According to GGA-PBE, MoNbN₂ (space group P-3m1, No. 164) (+0.8% biaxial strain parallel to (0001)) has a lattice constant a of 2.919 Å, a lattice constant c of 5.745 Å, a density of 8.495 g/cm³, a mean distance to the nearest neighbour of 2.206 Å, a shortest distance from Mo to its first shell of neighbours of 2.198 Å and a longest distance from Mo to its first shell of neighbours of 2.198 Å.
According to GGA-PBEsol, Pd₂GeSi (space group Pmc2₁, No. 26) (-3% biaxial strain parallel to (001)) has a lattice constant a of 3.413 Å, a lattice constant b of 5.962 Å, a lattice constant c of 5.837 Å, a density of 8.768 g/cm³, a mean distance to the nearest neighbour of 2.451 Å and a shortest distance from Si to its first shell of neighbours of 2.436 Å.
Measurements on Cs2TiCl6 (Fm-3m) at ambient pressure find a = 10.23 Å and a density of 3.28 g/cm³ (298 K). According to GGA-PBEsol, vacancy-ordered double perovskite cesium titanium(IV) chloride (external pressure of 4.5 GPa) has a lattice constant a of 9.539 Å, a density of 4.028 g/cm³, a mean distance to the nearest neighbour of 2.554 Å, a shortest distance from Cl to its first shell of neighbours of 2.320 Å, a longest distance from Cl to its first shell of neighbours of 2.320 Å and a change in volume of -17.66 %.
At the GGA-PBEsol level, Ta₂LiNaO₆ (space group R32, No. 155) shows a lattice constant a of 5.358 Å, a lattice constant c of 13.63 Å, a density of 7.171 g/cm³ and a mean distance to the nearest neighbour of 2.021 Å.
At the PBE+U level, Mn₂CaAs₂O₁₀ (space group Fddd, No. 70) shows a lattice constant a of 7.473 Å, a lattice constant b of 11.72 Å and a lattice constant c of 16.95 Å.
According to r2SCAN meta-GGA, InAlPAs (space group Pm) (+3% uniaxial strain along [010]) has a lattice constant a of 7.010 Å, a lattice constant b of 4.208 Å, a lattice constant c of 9.972 Å, a density of 4.195 g/cm³, a mean distance to the nearest neighbour of 2.461 Å and a shortest distance from P to its first shell of neighbours of 2.373 Å.
As measured, unstrained AuBr (P42/ncm) has a = 4.296, c = 12.146 Å (diffraction). As measured, unstrained AuBr (phase not stated) has a density of 7.9 g/cm³. At the PBE+D3(BJ) level, P-aurous bromide (-0.8% biaxial strain parallel to (001)) shows a lattice constant a of 4.172 Å, a lattice constant c of 12.47 Å, a density of 8.472 g/cm³, a mean distance to the nearest neighbour of 2.489 Å, a shortest distance from Au to its first shell of neighbours of 2.489 Å and a longest distance from Au to its first shell of neighbours of 2.489 Å.
At the r2SCAN meta-GGA level, HfV4C3 (space group P63/mmc) (at 2.5 GPa) shows a lattice constant a of 2.932 Å, a lattice constant c of 23.76 Å, a density of 7.854 g/cm³, a mean distance to the nearest neighbour of 2.146 Å, a shortest distance from C to its first shell of neighbours of 1.996 Å and a longest distance from C to its first shell of neighbours of 2.088 Å.